aluminum antimonide was studied in GW (G0W0@PBEsol), where its calculated Eg^dir equals 2.025 eV. Experiment gives it a smallest direct gap of 2.39 eV (zincblende, at zone centre, extrapolated to 0 K).
Within DFT (r2SCAN), tetragonal Ag4WO4 [I4/mmm] (remark: doubtful) is found to have a directional harmonic mean hole mass ⟨1/mh*⟩⁻¹ of 0.351 m_0.
Cu [Fm-3m] was studied in DFT (PBE), where its volume per atom equals 11.8 Å³/atom. In the lab, it shows a volume of 11.79 Å³/atom (293 K, diffraction).
Within optB86b-vdW, WMo3S8 [Pmm2] (remark: doubtful) is found to have an effective mass of electrons of 0.72 m_0.
orthorhombic EuZnSi [Immm] (+1.6% biaxial strain in the (100) plane, other dimensions held) was studied in DFT (PBEsol), where its N(E) within ~0.2 eV of EF equals 1.780 states/eV per atom, its spin polarization around the Fermi energy equals 91.17 % and its maximum spin magnetic moment on a single atom equals 6.509 μB.
Sn2Si3Ge5 [R3m] was studied in r²SCANh (remark: doubtful: the step to a band edge, which was taken from another method's bands, may not hold here), where its calculated Eg^dir equals 0.281 eV.
Within DFT (PBEsol), monoclinic Ga2Al3NP4 [Cm] (remark: doubtful) is found to have a directional harmonic mean hole mass ⟨1/mh*⟩⁻¹ of 0.315 m_0.
Within GFN1-xTB (tight binding), gallium nitride (+2% uniaxial strain along [1-100], other dimensions held) (remark: without LO-TO splitting) is found to have a highest phonon wavenumber at q = 0 (without LO–TO splitting) of 453 cm-1. Measurements on unstrained GaN (P63mc) find a highest zone-centre phonon of 692 cm⁻¹ (300 K, inelastic x-ray scattering).
rhombohedral KNbO3 [R3m] (-1% uniaxial strain along [11-20]) was studied in DFT (PBEsol), where its elastic strain energy equals 0.693 meV per atom and its axial stress under uniaxial loading (tensile positive) equals -1.555 GPa.
cubic IrAgO3 [Fd-3m] was studied in MACE-MPA-0 (machine-learned potential), where its GH equals 49.71 GPa, its Hill-averaged Young's modulus equals 130.3 GPa, its c11 equals 160.6 GPa, its c12 equals 92.00 GPa, its c44 equals 63.79 GPa and its Hill-averaged Poisson ratio equals 0.311.
Within DFT (PBEsol), cubic Mg3NH3 [Pm-3m] (remark: without LO-TO splitting) is found to have a highest phonon wavenumber at q = 0 (without LO–TO splitting) of 1035 cm-1.
orthorhombic WTiO4 [Cmmm] (at 8 GPa) was studied in RPBE, where its volume per atom equals 10.9 Å³/atom.
Within DFT (PBE), orthorhombic MnFePtPd [Pmmm] is found to have a calculated energy gap of 0.00 eV.
AlNbO4 [P-4m2] was studied in optB86b-vdW (remark: doubtful), where its effective mass of electrons equals 0.72 m_0.
Ni3Tl2S2 [R-3m] (-3% biaxial strain in the (10-10) plane) was studied in PET-OMAD-S (machine-learned potential), where its volume per atom equals 16.1 Å³/atom.
tetragonal SrPbZrSnO6 [I-4] was studied in vdW-DF-C09 (remark: doubtful), where its directional harmonic mean hole mass ⟨1/mh*⟩⁻¹ equals 1.701 m_0.